At the B3LYP level, hexagonal yttrium oxide sulfide shows a computed direct band gap of 4.979 eV. At the PBE level, ordered Ba0.5Sr0.5HfO3 (P4/mmm) (+0.5% uniaxial strain along [001]) shows an electron effective mass m* of 0.49 m_e. At the PBEsol level, TaNb2C3 (P2/m) shows an electronic DOS in a window of about ±0.4 eV centered on the Fermi energy of 0.344 states/eV per atom. At the BLYP level, 9R metallic lithium (remark: without LO-TO splitting) shows a highest Γ-point phonon frequency of 278 cm^-1. According to PBEsol, ordered Cd0.5Zn0.5S0.5Se0.5 (Pmm2) has a lowest zone-center optical phonon frequency (negative if imaginary) of 59.48 cm^-1. According to PET-OMat-S+D3(BJ) (machine-learned potential), kesterite copper zinc tin selenide (I-4) (+1% biaxial strain in the (001) plane) has a volume per atom of 23 A^3/atom. In the lab, unstrained Cu2ZnSnSe4 (I-42m) shows a volume of 22.93 Å³/atom (diffraction). At the PBEsol level, Cd4S3Se (Pm) shows an a-axis length of 6.797 Å, a unit-cell edge length b of 4.173 Å, a unit-cell parameter c of 7.229 Å, a calculated density of 5.060 g cm⁻³, an average nearest-neighbor distance of 2.537 Å and a β (conventional cell) of 90.03 deg. At the LDA level, NiO (Fm-3m) (remark: doubtful) shows a c44 of 40.09 GPa, a Poisson's ratio (Voigt–Reuss–Hill average) of 0.400, a longitudinal sound speed in the polycrystalline material of 6.633 km s⁻¹, a transverse elastic wave velocity in the polycrystal of 2.706 km s⁻¹ and a Debye temperature (elastic) of 450.6 K. In experiments on NiO (Fm-3m), the C44 is 105 GPa (NaCl-type, 296 K), the Poisson's ratio is 0.28 (single crystal, 298 K), the longitudinal speed of sound is 6.6 km/s (293 K), the transverse speed of sound is 3.68 km/s (293 K) and the Debye temperature is 578 K (NaCl structure, from elastic constants, from measured elastic constants). According to PBE+U, GdAl3BC2 (P6_3mc) has an a-axis length of 3.502 Å and a unit-cell parameter c of 17.84 Å. At the optB88-vdW level, Ga2B3As5 (R3m) shows a volume per atom of 18 A^3/atom. According to PET-OMat-S (machine-learned potential), B2 MnPt (Pm-3m) (remark: not the ground state; without LO-TO splitting) has a highest Γ-point phonon frequency of 194 cm^-1. At the PW91 level, fluorite-type stannic oxide (Fm-3m) shows a computed direct band gap of 1.589 eV. Measurements on SnO2 (rutile, P42/mnm) find a band gap of 3.8 eV (powder, UV-vis-NIR diffuse reflectance).